compound  symmetry  functional  enthalpy of formation [eV/atom]  experiment
EuGe2-type CaSi2  P-3m1  LAK  -0.31  CaSi2 (R-3m): formation enthalpy = -113 kJ/mol (give or take 0.017, at 298 K, from vapour pressures by Knudsen effusion)